Computed values

1. triclinic Mn1 Pd4 (P1̄, #2), under uniaxial strain of -0.5% in the [010] direction: r2SCAN magnetic moment 0.00 μB per atom
2. cubic Co11 Si5 (Pm3̄m, #221): MACE-MPA-0 (machine-learned potential) formation energy -0.32 eV per atom
3. monoclinic C6 I2 N4 Te2 (P2₁/c, #14), under 6 GPa pressure: rVV10 density of states within about 0.4 eV of the Fermi level 0.202 states/eV per atom
4. ZrNi2Cu (I4/mmm): PBEsol density of states within about 0.2 eV of the Fermi level 0.410 states/eV per atom, mean Fermi velocity 4.455 10⁵ m/s
5. rhombohedral ordered Ge₁.₅Si₁.₅N₄ (R3, #146), under uniaxial strain of +1.5% in the [0001] direction: LC-ωPBE calculated band gap 10.43 eV
6. monoclinic As2 Ba1 Pd2 (C2/m, #12), under 3 GPa pressure: HSEsol (remark: doubtful) density of states within about 0.2 eV of the Fermi level 0.342 states/eV per atom
7. rhombohedral C2 Ga1 In1 Sc4 (R3̄m, #166): PBEsol volume 17.3 Å³ per atom
8. PdAuP2 (P-3m1), at 2 GPa: r2SCAN+rVV10 volume 16.6 Å³ per atom
9. monoclinic Co3 Ge4 Pt1 (C2/m, #12), at the lattice parameters of Co₃NiGe₄: r2SCAN density of states within about 0.2 eV of the Fermi level 0.390 states/eV per atom, shear modulus (Hill average) 89.57 GPa, Young's modulus (Hill average) 235.4 GPa, Poisson's ratio (Hill average) 0.314, longitudinal speed of sound in a polycrystal 5.596 km/s, transverse speed of sound in a polycrystal 2.913 km/s
10. perovskite calcium titanium trioxide (Pnma, #62): HSE06 calculated band gap 3.89 eV; vs lab value: band gap = 3.51 eV (powder, 295 K, UV-vis)
11. NdAuIn3 (I4mm): PET-OMat-S (machine-learned potential) bulk modulus 67 GPa
12. hexagonal manganese monogermanide (P6/mmm, #191), ferromagnetic: MVS magnetic moment 1.17 μB per atom; vs lab value: MnGe (cubic B20 (FeSi type), P213): saturation moment per atom = 1 μB (ceramic, high-field magnetisation)